Calculated properties

DFT-PBEsol run on MoTa₂C₃ [No. 164] finished: resistivity–mean free path product in the basal plane = 8.038 10⁻¹⁶ Ω m², ρλ product along [001] = 8.277 10⁻¹⁶ Ω m², Hill-averaged Poisson ratio = 0.248, longitudinal wave speed c_L in a polycrystal = 7.008 km/s, transverse elastic wave velocity in the polycrystal = 4.057 km/s, Debye characteristic temperature from elastic data = 608.8 K
DFT (r2SCAN) run on NiAgCu2 [P4/mmm] finished: resistivity–mean free path product in the basal plane = 9.573 10⁻¹⁶ Ω m², ρλ product along [001] = 8.522 10⁻¹⁶ Ω m², Hill-averaged Poisson ratio = 0.354, longitudinal wave speed c_L in a polycrystal = 4.809 km/s, transverse elastic wave velocity in the polycrystal = 2.284 km/s, Debye characteristic temperature from elastic data = 328.7 K
DFT-PBEsol run on AgMo [P4/nmm] finished: resistivity–mean free path product in the basal plane = 8.888 10⁻¹⁶ Ω m², ρλ product along [001] = 10.22 10⁻¹⁶ Ω m²
PW91 run on white tin (elemental tin) finished: resistivity–mean free path product in the basal plane = 7.935 10⁻¹⁶ Ω m², ρλ product along [001] = 9.736 10⁻¹⁶ Ω m²
DFT (LDA) run on 2H-elemental silver finished: resistivity–mean free path product in the basal plane = 7.694 10⁻¹⁶ Ω m², ρλ product along [001] = 8.475 10⁻¹⁶ Ω m²
DFT-PBEsol run on TiTaNb2 [P4mm], on the lattice of TiTaMo2 finished: resistivity–mean free path product in the basal plane = 4.087 10⁻¹⁶ Ω m², ρλ product along [001] = 5.466 10⁻¹⁶ Ω m²
DFT-PBEsol run on TaNb [No. 129], in the unit cell of TaMo finished: resistivity–mean free path product in the basal plane = 4.199 10⁻¹⁶ Ω m², ρλ product along [001] = 4.059 10⁻¹⁶ Ω m²
DFT-PBEsol run on RhCu [No. 156], in the unit cell of AlCu finished: resistivity–mean free path product in the basal plane = 6.356 10⁻¹⁶ Ω m², ρλ product along [001] = 9.560 10⁻¹⁶ Ω m²
DFT (r2SCAN) run on HfTiN₂ [No. 160], in the unit cell of HfZrN₂ finished: resistivity–mean free path product in the basal plane = 13.42 10⁻¹⁶ Ω m², ρλ product along [001] = 14.65 10⁻¹⁶ Ω m²
DFT (r2SCAN) run on AgSb [No. 187] finished: resistivity–mean free path product in the basal plane = 8.041 10⁻¹⁶ Ω m², ρλ product along [001] = 11.89 10⁻¹⁶ Ω m²
DFT (r2SCAN) run on fluorite-type PtSn₂ [No. 225], +3% strain along [111], no Poisson relaxation finished: resistivity–mean free path product in the basal plane = 14.48 10⁻¹⁶ Ω m², ρλ product along [001] = 13.79 10⁻¹⁶ Ω m², total energy per atom referenced to zero strain = 8.491 meV per atom, axial stress under uniaxial loading (tensile positive) = 4.037 GPa
DFT (r2SCAN) run on rock-salt niobium(IV) carbide [No. 225], -0.8% biaxial strain parallel to (111) finished: resistivity–mean free path product in the basal plane = 7.034 10⁻¹⁶ Ω m², ρλ product along [001] = 7.251 10⁻¹⁶ Ω m², total energy per atom referenced to zero strain = 2.797 meV per atom, mean in-plane stress σ_∥ (positive = tensile) = -5.033 GPa
DFT-PBEsol run on TiMoCu₂ [No. 99] finished: resistivity–mean free path product in the basal plane = 9.570 10⁻¹⁶ Ω m², ρλ product along [001] = 17.75 10⁻¹⁶ Ω m²
DFT-PBE run on fcc palladium, (001) plane strained biaxially by -3%, remaining dimensions unchanged finished: resistivity–mean free path product in the basal plane = 3.988 10⁻¹⁶ Ω m², ρλ product along [001] = 4.014 10⁻¹⁶ Ω m², total energy per atom referenced to zero strain = 33.96 meV per atom, mean in-plane stress σ_∥ (positive = tensile) = -12.87 GPa
WC run on RuAl [P-6m2] finished: resistivity–mean free path product in the basal plane = 11.70 10⁻¹⁶ Ω m², ρλ product along [001] = 4.731 10⁻¹⁶ Ω m²
DFT (r2SCAN) run on fcc copper, (001) plane strained biaxially by -2.4%, remaining dimensions unchanged finished: resistivity–mean free path product in the basal plane = 6.373 10⁻¹⁶ Ω m², ρλ product along [001] = 6.304 10⁻¹⁶ Ω m², total energy per atom referenced to zero strain = 15.13 meV per atom, mean in-plane stress σ_∥ (positive = tensile) = -9.382 GPa
DFT-PBE run on TiMo2 [I4/mmm] finished: resistivity–mean free path product in the basal plane = 6.154 10⁻¹⁶ Ω m²
DFT-PBEsol run on hcp strontium [No. 194] finished: resistivity–mean free path product in the basal plane = 40.87 10⁻¹⁶ Ω m², ρλ product along [001] = 19.09 10⁻¹⁶ Ω m²
DFT (r2SCAN) run on AlB2-type tantalum diboride [No. 191] finished: resistivity–mean free path product in the basal plane = 5.836 10⁻¹⁶ Ω m², ρλ product along [001] = 5.681 10⁻¹⁶ Ω m²
DFT (r2SCAN) run on strontium disilicide [No. 191], in the unit cell of SrGa₂ finished: resistivity–mean free path product in the basal plane = 9.193 10⁻¹⁶ Ω m², ρλ product along [001] = 35.71 10⁻¹⁶ Ω m²
DFT-PBEsol run on nickeline (nickel monoarsenide), ε_[0001] = +1.5%, uniaxial finished: resistivity–mean free path product in the basal plane = 8.357 10⁻¹⁶ Ω m², ρλ product along [001] = 7.853 10⁻¹⁶ Ω m², total energy per atom referenced to zero strain = 1.642 meV per atom, axial stress under uniaxial loading (tensile positive) = 2.507 GPa
DFT (r2SCAN) run on HfMoN2 [P-6m2], on the lattice of HfNbN2 finished: resistivity–mean free path product in the basal plane = 11.26 10⁻¹⁶ Ω m², ρλ product along [001] = 12.85 10⁻¹⁶ Ω m²
DFT (r2SCAN) run on ZrWSi [P3m1] finished: resistivity–mean free path product in the basal plane = 13.54 10⁻¹⁶ Ω m², ρλ product along [001] = 28.62 10⁻¹⁶ Ω m²
DFT (r2SCAN) run on hexagonal close-packed titanium, -0.8% biaxial strain parallel to (0001) finished: resistivity–mean free path product in the basal plane = 13.43 10⁻¹⁶ Ω m², ρλ product along [001] = 10.23 10⁻¹⁶ Ω m², total energy per atom referenced to zero strain = 1.439 meV per atom, mean in-plane stress σ_∥ (positive = tensile) = -1.809 GPa
DFT (r2SCAN) run on hcp cadmium metal [No. 194] finished: resistivity–mean free path product in the basal plane = 12.93 10⁻¹⁶ Ω m², ρλ product along [001] = 11.92 10⁻¹⁶ Ω m²
DFT-PBEsol run on beryllium [No. 194] finished: resistivity–mean free path product in the basal plane = 17.71 10⁻¹⁶ Ω m², ρλ product along [001] = 25.60 10⁻¹⁶ Ω m², Hill-averaged Poisson ratio = 0.052, longitudinal wave speed c_L in a polycrystal = 13.27 km/s, transverse elastic wave velocity in the polycrystal = 9.123 km/s, Debye characteristic temperature from elastic data = 1489 K [expt.: Poisson's ratio = 0.032 (polycrystal, 295 K), longitudinal speed of sound = 12.89 km/s (isotropic), transverse speed of sound = 8.88 km/s (polycrystal, 295 K), Debye temperature = 1000 K (hexagonal, mean characteristic temperature)]
DFT (r2SCAN) run on CuAl [P-6m2] finished: resistivity–mean free path product in the basal plane = 14.45 10⁻¹⁶ Ω m², ρλ product along [001] = 13.04 10⁻¹⁶ Ω m²
DFT-PBEsol run on RuMo [No. 166] finished: resistivity–mean free path product in the basal plane = 4.181 10⁻¹⁶ Ω m², ρλ product along [001] = 6.090 10⁻¹⁶ Ω m²
DFT (r2SCAN) run on WMoCSi [No. 156] finished: resistivity–mean free path product in the basal plane = 20.88 10⁻¹⁶ Ω m², ρλ product along [001] = 11.34 10⁻¹⁶ Ω m²
DFT (r2SCAN) run on TaHfCN [No. 123] finished: resistivity–mean free path product in the basal plane = 7.467 10⁻¹⁶ Ω m², ρλ product along [001] = 7.011 10⁻¹⁶ Ω m²
DFT-PBEsol run on AuAg2Sb [P-3m1] finished: resistivity–mean free path product in the basal plane = 9.286 10⁻¹⁶ Ω m², ρλ product along [001] = 12.08 10⁻¹⁶ Ω m²
DFT-PBEsol run on TaNbCN [No. 156] finished: resistivity–mean free path product in the basal plane = 13.06 10⁻¹⁶ Ω m², ρλ product along [001] = 8.448 10⁻¹⁶ Ω m²